Simulation summary

## Hf3S4Se2 in C2/m, sheet, 2 layers
HSE06@PBE results
calculated direct gap Eg,dir: 1.727 eV

## theta-aluminum(III) oxide, (100) face, film 22.9 angstroms in thickness
HSE06@PBE results
calculated direct gap Eg,dir: 6.433 eV
observed: bulk Al2O3 (α, R-3c): band gap = 8.8 eV (300 K)

## InGa4As5 in Imm2, (100) surface, 6.2 Å film
HSEsol results
calculated direct gap Eg,dir: 1.133 eV
observed: Ga0.8In0.2As (alloy, F-43m): band gap = 1.13 eV (film, 300 K, direct; epitaxial single crystal on (100) GaAs, n = 1e17-1e18 cm-3, electroreflectance)

## GaN (gallium mononitride), (11-20) face, film 14.3 angstroms in thickness
PBEsol results
calculated direct gap Eg,dir: 1.820 eV
observed: bulk GaN (hexagonal, P63mc): band gap = 3.45 eV

## GaSe (gallium monoselenide) in P-6m2
LDA+SOC results
calculated direct gap Eg,dir: 0.543 eV
observed: smallest direct gap = 2.03 eV (ε, single crystal, optical absorption)

## GeSiN2O in P21, (001) face, film 9.6 angstroms in thickness
PBE results
calculated direct gap Eg,dir: 2.958 eV

## ordered Li2Ge0.5Si0.5S3 in Cm, (010) face, film 11.8 angstroms in thickness
HSEsol results
calculated direct gap Eg,dir: 3.570 eV

## ordered Zr0.5Ti0.5O2 in P2/c
HSE06 results
calculated direct gap Eg,dir: 4.410 eV
observed: Zr0.5Ti0.5O2 (alloy, Pbcn): band gap = 3.65 eV (diffuse reflectance at room temperature)

## TlGeF3 in P21/m, 2D sheet, N = 2 layers
HSE06@PBE results
calculated direct gap Eg,dir: 4.473 eV

## NaHFCl in R3m, (11-20) surface, 4.1 Å film
PBE0@PBE results
calculated direct gap Eg,dir: 7.440 eV

## MgCaF4 in Cmmm
PBE results
calculated direct gap Eg,dir: 6.684 eV

## Al2CO (aluminium monoxycarbide) in P-6m2
HSE06@PBE results
calculated direct gap Eg,dir: 3.028 eV

## Si (elemental silicon), (111) face, 15.7-Å-thick slab passivated with hydrogen
r2SCAN results
calculated direct gap Eg,dir: 2.021 eV
observed: bulk Si (Fd-3m): smallest direct gap = 3.4 eV (300 K)

## α-lithium aluminium oxide, (11-20) face, film 12.7 angstroms in thickness
PBEsol+D3 results
calculated direct gap Eg,dir: 3.614 eV

## Ca2NH (dicalcium nitride hydride) in P-3m1, (11-20) face, film 10.4 angstroms in thickness
WC results
calculated direct gap Eg,dir: 1.218 eV

## TiSiO4 in Cmmm, (100) surface, 12.6 Å film
HSE06 results
calculated direct gap Eg,dir: 2.872 eV